Task: estimate the MACE-MPA-0+D3(BJ) (machine-learned potential) result for Al$_2$NP (space group R3m, rhombohedral) (remark: without LO-TO splitting).
Answer: maximum zone-center phonon frequency (no LO-TO splitting) 654 cm⁻¹

Q: What does PBEsol give for o-hafnium(IV) oxide (space group Pca2$_1$, orthorhombic) ((001) in-plane biaxial strain of +2%) (remark: without LO-TO splitting)?
A: The maximum zone-center phonon frequency (no LO-TO splitting) is 709 cm⁻¹.
Experiment gives unstrained HfO2 (P21/c) a highest zone-centre phonon of 773 cm⁻¹ (Raman scattering).

Task: estimate the PBEsol result for Pt3CdO6 (space group Cmmm).
Answer: calculated E$_g$ (direct) 0.250 eV

Task: estimate the PBEsol result for B1 strontium monoselenide (remark: without LO-TO splitting).
Answer: maximum zone-center phonon frequency (no LO-TO splitting) 137 cm⁻¹
Experiment gives it a zone-centre TO phonon of 141 cm⁻¹.

Q: What does PBEsol give for WPO$_5$ (space group Pnma, orthorhombic) (+1% uniaxial deformation along [010])?
A: The energy difference ΔE with respect to the unstrained lattice is 0.588 meV/atom and the tension-positive uniaxial stress is 1.542 GPa.

Task: estimate the PET-OMat-S (machine-learned potential) result for ZrTiSiGe (space group Pmm2).
Answer: formation enthalpy -0.52 eV atom⁻¹

Q: What does MACE-MPA-0 (machine-learned potential) give for Nb$_3$WSi$_8$ (space group Immm, orthorhombic)?
A: The min. optical phonon freq. at Γ (imag. as negative) is 135.5 cm⁻¹.

Task: estimate the HSE06@PBE result for In$_2$Ga$_6$Se$_5$S$_3$ (space group P3m1, trigonal) (at 0.5 GPa).
Answer: calculated bandgap energy 1.47 eV

Q: What does revPBE give for Pb$_2$TiSnO$_6$ (space group Fm$\bar{3}$m, cubic)?
A: The calculated bandgap energy is 2.56 eV.

Q: What does PET-OMat-S (machine-learned potential) give for NiCo2S4 (space group Fd-3m) (-3.6% biaxial strain in the (110) plane, other dimensions held)?
A: The energy difference ΔE with respect to the unstrained lattice is 38.45 meV/atom and the direction-averaged in-plane stress σ$_{ip}$ (positive for tension) is -12.84 GPa.

Task: estimate the r2SCAN+D3(BJ) result for LiSb$_3$O$_8$ (space group P2$_1$/c, monoclinic) (at 3 GPa).
Answer: calculated bandgap energy 1.86 eV

Task: estimate the SevenNet-l3i5 (machine-learned potential) result for CaSrSn$_2$Se$_6$ (space group Imm2, orthorhombic).
Answer: volume 28.3 Å^3/atom

Task: estimate the PET-OMat-S (machine-learned potential) result for Hg$_2$SSe (space group R$\bar{3}$m, rhombohedral).
Answer: volume 23.1 Å^3/atom

Task: estimate the PBE result for Zr2Si4CGe5 (space group P3m1).
Answer: volume 18.8 Å^3/atom

Q: What does PBEsol give for zinc-blende BP (space group F-43m) (-2.4% biaxial strain in the (110) plane)?
A: The static relative permittivity is 9.5.
Measurements on unstrained BP (cubic, F-43m) find a static permittivity of 11 (298 K).

Task: estimate the WC result for a two-dimensional crystal of PbSnGeTe$_4$ (remark: doubtful: the average over energy may be far from the value at the Fermi level itself, and can even change the other way).
Answer: density of states N(E) averaged over approximately E$_F$ ± 0.2 eV 0.516 states/eV per atom